Calculated properties

r²SCAN gives Nb6MoW2Pt3 (Immm, No. 71) (remark: doubtful: the cells may differ in a second way, such as a distortion that only some of them made, so their differences needn't come from the stated change) a density of states N(E) averaged over approximately EF ± 0.4 eV of 0.965 states/eV per atom and a maximum zone-centre phonon frequency ω_max of the modelled cell of 232.8 cm⁻¹.
LDA gives L12 TiAl3 (-0.5% biaxial strain in the (001) plane) a density of states N(E) averaged over approximately EF ± 0.2 eV of 0.594 states/eV per atom and a mean Fermi velocity ⟨vF⟩ of 5.169 10⁵ m/s.
PBEsol predicts that Ti3Mo (Amm2, No. 38) has a density of states N(E) averaged over approximately EF ± 0.2 eV of 1.371 states/eV per atom, a mean Fermi velocity ⟨vF⟩ of 2.522 10⁵ m/s, a Voigt–Reuss–Hill shear modulus of 40.42 GPa, an E_Hill of 110.6 GPa, a direction-averaged Drude plasma frequency of 4.458 eV and a direction-averaged ρλ of 7.713 10⁻¹⁶ Ω m².
MGGAC predicts that TiIrP (F-43m, No. 216) has a reciprocal of the direction-averaged inverse hole effective mass of 0.505 m0.
PET-MAD-S 1.6 (machine-learned potential) gives Mg3In2O6 (R3m) a C44 of 54.49 GPa, a polycrystalline Poisson's ratio ν (Hill average) of 0.332, a vL (polycrystal) of 6.531 km s⁻¹, a polycrystalline transverse sound velocity of 3.278 km s⁻¹ and a Debye temperature (elastic) of 468.5 K.
HSE06 predicts that InAlPAs (Pmm2, No. 25) (+3% biaxial strain in the (001) plane) has a theoretical energy band gap of 1.8 eV.
HSE06 predicts that Pb3CdSe2Te2 (R3m) has a theoretical direct gap Eg,dir of 1.028 eV.
TM gives ScTaO4 (C2/c, No. 15) a theoretical energy band gap of 3.9 eV.
LDA predicts that Mg6CuAl (Amm2, No. 38) has a formation enthalpy of 0.0 eV atom⁻¹.
mBEEF predicts that L12 Mn3Ge (Pm-3m, No. 221) (-1% biaxial strain in the (001) plane) has a volume of 12 A^3/atom.
SevenNet-l3i5 (machine-learned potential) gives KNaTl2I4 (P2/m, No. 10) (-3% uniaxial strain along [100]) an E_strain of 0.954 meV atom⁻¹ and a σ (uniaxial, tension positive) of -0.229 GPa.
PBEsol gives RbLiHgTe2 (Cmme, No. 67) a volume of 33 A^3/atom.
HSE06 gives CdGa4Bi4Te (R3m, No. 160) (+3% biaxial strain in the (11-20) plane) an E_strain of 15.23 meV atom⁻¹ and a mean in-plane stress (negative in compression) of 2.412 GPa.
HISS gives AgHg2AlSe2S2 (Cm, No. 8) a CBM effective mass of 0.17 m0.
TPSS predicts that Sn2GeSi5 (P3m1, No. 156) (-1.6% biaxial strain in the (0001) plane) has a volume of 24 A^3/atom.
PBEsol predicts that Ga2Al2P3Sb (C2, No. 5) has a minimum optical phonon frequency ω_min at the Γ point (imaginary modes negative) of 86.95 cm⁻¹.
PBE0-1/3 predicts that Co4As4SeS3 (R3, No. 146) has a Voigt–Reuss–Hill shear modulus of 124.5 GPa, an E_Hill of 286.7 GPa, a C11 of 301.5 GPa, a C12 of 53.57 GPa, a C13 of 61.53 GPa and a C33 of 277.1 GPa.
HSE06 predicts that Nb2O5 (C2/m, No. 12) (+1.6% uniaxial strain along [100], other dimensions held) has a theoretical energy band gap of 3.9 eV. As measured, unstrained Nb2O5 (amorphous) has a band gap of 3.4 eV.
PBEsol predicts that AgAl3P2Se2 (P-4m2, No. 115) has a minimum optical phonon frequency ω_min at the Γ point (imaginary modes negative) of 37.17 cm⁻¹.
PBEsol predicts that LuRhAu2 (P4/mmm) has a volume of 17 A^3/atom.
MEAM (force field) predicts that δ-Al3Ni2 (-1% uniaxial strain along [11-20]) (remark: without LO-TO splitting) has a top zone-centre optical mode of 430 cm⁻¹.
HISS+SOC gives La6AsP3Se2 (C2, No. 5) (+0.8% biaxial strain in the (100) plane) a volume of 28 A^3/atom.
SevenNet-0 (machine-learned potential) predicts that In3NPAs (P3m1, No. 156) (at 4 GPa) has a volume of 22 A^3/atom.
vdW-DF3-opt1 gives ZrVNbN3 (P3m1, No. 156) a formation enthalpy of -1.5 eV atom⁻¹.
PBEsol predicts that Sr2Nb2O7 (C2/m) has a formation enthalpy of -2.9 eV atom⁻¹.
HSE03 predicts that La4Ga2O (I4/mmm, No. 139) has a theoretical energy band gap of 0.0 eV.
HSE06 predicts that In2Al3As4Sb (R3m, No. 160) (on the lattice of In2Al3P4Sb) has a theoretical direct gap Eg,dir of 1.512 eV.
HSE06 predicts that BaTl2 (Imma, No. 74) has a theoretical energy band gap of 0.0 eV.
r²SCAN gives D1a WNi4 (-2.4% uniaxial strain along [110]) a volume of 11 A^3/atom. As measured, unstrained WNi4 (I4/m) has a volume of 11.67 Å³/atom (diffraction).
PBEsol predicts that SrCdIn2Ge (I4mm, No. 107) has a formation enthalpy of -0.3 eV atom⁻¹.
revTPSS predicts that MgSe (R3m, No. 160) (+3% uniaxial strain along [1-100]) has a theoretical energy band gap of 2.8 eV. Experiment gives unstrained MgSe (zinc blende, F-43m) a band gap of 4.05 eV (300 K).
r²SCAN+rVV10 gives ScSb3Se4Te2 (Pm) a reciprocal of the direction-averaged inverse hole effective mass of 0.260 m0.